Simulation summary

## As₄Cu₁₂S₁₃ tennantite, -1% biaxial strain parallel to (001)
PET-OMAD-S (machine-learned potential) results
volume: 17.4 Å³/atom
expt.: unstrained As4Cu12S13 (I-43m): volume 18.24 Å³/atom (diffraction)

## MoPdSi₃W in Amm2
PBEsol+SOC results
calculated band gap: 0.00 eV

## Nb₂Ti₇ in P-6m2
PBE results
density of states within about 0.2 eV of the Fermi level: 1.304 states/eV per atom

## ordered Ge₀.₆₂₅Si₀.₃₇₅ in Cm, -4.5% biaxial strain parallel to (001), zero out-of-plane strain
Tersoff (force field) results
energy relative to the unstrained cell: 61.70 meV/atom
mean in-plane stress, positive in tension: -11.16 GPa

## wurtzite ZnTe in P63mc
MACE-MPA-0 (machine-learned potential) results
energy of formation: -0.50 eV/atom
expt.: ZnTe (F-43m): formation enthalpy -119 kJ/mol (at 298 K)

## Si3CO8 in C2
LDA results
calculated band gap: 5.60 eV

## B1 zinc monoxide
rigid-ion Morse (force field) results
shear modulus (Hill average): 114.2 GPa
Young's modulus (Hill average): 285.7 GPa
elastic constant C11: 326.5 GPa
elastic constant C12: 123.6 GPa
elastic constant C44: 123.6 GPa
expt.: ZnO (P63mc): Young's modulus 124 GPa (298 K); ZnO (hexagonal, P63mc): shear modulus 45 GPa (293 K, polycrystal average from single-crystal data)

## InS (indium(II) sulfide) in P-6m2
r2SCAN+D3(BJ) results
energy of formation: -0.76 eV/atom
expt.: InS (Pnnm): formation enthalpy -33 kcal/mol (298 K)

## BaCaO₆Ti₂ in P4/mmm, +1.6% axial strain along [110] at fixed cross-section
LAK results
calculated band gap: 2.34 eV

## Gd₂Ru₃Si₅ in Ibam
PBE+U results
lattice constant a: 9.692 Å
lattice constant b: 12.16 Å
lattice constant c: 5.646 Å

## In5PAs4 in I-4, -1% biaxial strain in the (001) plane
GFN1-xTB (tight binding) results
energy relative to the unstrained cell: 0.849 meV/atom
mean in-plane stress, positive in tension: -0.506 GPa

## GaNa₂ in I4/mcm, at the lattice parameters of Na₂Au
LDA results
remark: doubtful
density of states within about 0.2 eV of the Fermi level: 0.403 states/eV per atom

## AuPd in R-3m, +1.5% biaxial strain parallel to (10-10)
EAM (force field) results
volume: 16.0 Å³/atom

## Mo₂O₁₁Ta₂ in R-3m, at 4 GPa
MACE-MPA-0+D3(BJ) (machine-learned potential) results
lowest optical phonon at the zone centre (negative if imaginary): 39.47 cm⁻¹

## MoSSe₃Ta in P3m1, +0.5% biaxial strain parallel to (0001)
PBE results
density of states within about 0.2 eV of the Fermi level: 0.440 states/eV per atom

## Ge3S2Se in P-3m1
PBEsol results
volume: 19.8 Å³/atom

## Hf₂O₈TiZr in C222, +0.5% biaxial strain parallel to (001)
PBEsol results
lowest optical phonon at the zone centre (negative if imaginary): 96.85 cm⁻¹

## AuGa₂ in I4/mcm
LDA (VWN) results
density of states within about 0.2 eV of the Fermi level: 0.347 states/eV per atom

## BaLaO₆RuSr in R3, -4.5% biaxial strain parallel to (0001), zero out-of-plane strain
SevenNet-l3i5+D3(BJ) (machine-learned potential) results
energy relative to the unstrained cell: 64.92 meV/atom
mean in-plane stress, positive in tension: -16.75 GPa

## Al5PAs2Sb2 in R3m
PBEsol results
volume: 24.8 Å³/atom

## BaSeO4 in F-43m, on the lattice of BaSO4
PBEsol results
shear modulus (Hill average): 37.38 GPa
Young's modulus (Hill average): 98.22 GPa
elastic constant C11: 131.2 GPa
elastic constant C12: 66.17 GPa
elastic constant C44: 41.06 GPa

## Ge₄S₄SeTe₃, isolated sheet
LDA results
remark: doubtful
work function: 4.89 eV

## CoFe₂Ni₄Pd in Pmmm
PET-OMat-S (machine-learned potential) results
volume: 11.7 Å³/atom

## Ni₃PdSi₄ in Pm
r2SCAN results
density of states within about 0.2 eV of the Fermi level: 0.254 states/eV per atom